tetragonal Cu₂Ni₂Co [I4/mmm, tetragonal] / PBEsol / lattice parameter along the a axis 2.450 Å / lattice parameter c 17.90 Å / ρ_calc 9.379 g/cc / mean nearest-neighbour (NN) spacing 2.440 Å
WMoS2Se2 [P-6m2], +1% uniaxial strain along [1-100] / rev-vdW-DF2 / E(ε) − E(0) 1.080 meV/atom / uniaxial normal stress (compression negative) 1.911 GPa
monoclinic AlIn₅N₆ [Cm, monoclinic], +2.25% uniaxial strain along [100] / PBEsol / volume per atom 15 A^3/atom
tetragonal ordered Ba₀.₅Sr₀.₅Zr₀.₅Ti₀.₅O₃ [P4₂/mmc, tetragonal] / rigid-ion Morse (force field) / compression modulus 171 GPa
TaMoN2Br2 [P-6m2], on the lattice of TaMoN2I2 / PBE+D3(BJ) / magnetic moment per atom 0.1 μ_B/atom
rhombohedral PtCoFe₂ [R3m, rhombohedral] / PBE / volume per atom 13 A^3/atom
orthorhombic Ru₂Si₃, +3.6% shear strain between [001] and [100] / PBEsol / mean nearest-neighbour (NN) spacing 2.346 Å / shortest Si–X distance (X in the first shell) 2.310 Å / maximum distance from Si to its first-shell neighbors 2.844 Å
WO3 [P4/nmm], -3% biaxial strain in the (001) plane / GW (G0W0 from PBE) / theoretical smallest direct gap 1.247 eV [expt.: unstrained WO3 (P21/c): smallest direct gap = 3.5 eV (direct optical gap, photoelectrochemical)]
Sn2CuO3 [Cmm2] / PBE+D3(BJ) / lattice parameter along the a axis 5.421 Å / length of lattice vector b 16.26 Å / lattice parameter c 4.502 Å / ρ_calc 5.842 g/cc / mean nearest-neighbour (NN) spacing 2.048 Å
monoclinic SnSi₂Ge₃ [Cc, monoclinic], +1.5% biaxial strain in the (001) plane / r²SCAN+rVV10 / average electron effective mass 0.13 m_0
hexagonal La2O3 [P-3m1], +1% uniaxial strain along [0001] / PBE / lattice parameter along the a axis 3.928 Å / lattice parameter c 6.244 Å / ρ_calc 6.484 g/cc / mean nearest-neighbour (NN) spacing 2.441 Å / shortest O–X distance (X in the first shell) 2.365 Å / maximum distance from O to its first-shell neighbors 2.746 Å [expt.: unstrained La2O3 (P-3m1): density = 6.58 g/cm³; unstrained La2O3 (hexagonal, P-3m1): a = 3.937, c = 6.13 Å]
AlBAs2 [P-3m1] / PBE+D3(BJ) / average DOS within approximately ±0.2 eV of the Fermi level 0.339 states/eV per atom
cubic PtCr₃N [Pm3̄m, cubic], +3.6% biaxial strain in the (111) plane, other dimensions held / PBE / magnetic moment per atom 0.5 μ_B/atom
monoclinic AlGa₂ScO₆ [Cm, monoclinic], at 2.5 GPa / HSE06 / theoretical bandgap 4.6 eV
tetragonal Al₄Ba [I4/mmm, tetragonal], +3% biaxial strain in the (001) plane / PBE / volume per atom 25 A^3/atom
Mg2Hg3Zn3S8 [P3m1] / PW91 / hole conductivity effective mass (directional harmonic mean) 0.311 m_0
monoclinic Ga₆PAs₅ [Cm, monoclinic], -1.5% biaxial strain in the (001) plane / PBE / lattice parameter along the a axis 6.882 Å / length of lattice vector b 11.92 Å / lattice parameter c 7.015 Å / ρ_calc 5.030 g/cc / mean nearest-neighbour (NN) spacing 2.425 Å / shortest Ga–X distance (X in the first shell) 2.380 Å
trigonal ordered In₀.₆₂₅Al₀.₃₇₅N [P3m1, trigonal] / PBE / average electron effective mass 0.08 m_0
rhombohedral SnCu [R3̄m, rhombohedral] / r2SCAN / ρ_calc 8.124 g/cc / mean nearest-neighbour (NN) spacing 2.748 Å / lattice parameter along the a axis 3.291 Å / lattice parameter c 11.91 Å / average Sn-site bond length (12 nearest neighbors) 3.020 Å
trigonal ordered W₀.₅Mo₀.₅Se₀.₅TeS₀.₅ [P3m1, trigonal], +0.5% biaxial strain in the (0001) plane / rev-vdW-DF2 (remark: doubtful) / average electron effective mass 0.90 m_0
hexagonal Sb [P6₃/mmc, hexagonal] / PBEsol / average Fermi velocity 10.61 10⁵ m/s
LiHS [Pmc21] / AM05 / volume per atom 16 A^3/atom [expt.: volume = 15.81 Å³/atom (diffraction)]
monoclinic ordered Hf₀.₂₅Ti₀.₇₅O₂ [P2/m, monoclinic] / PBE / E_f -3.1 eV per atom
tetragonal ordered BaZr₀.₅Ti₀.₅O₃ [P4/mmm, tetragonal], +1.5% biaxial strain in the (001) plane / rigid-ion Morse (force field) / volume per atom 14 A^3/atom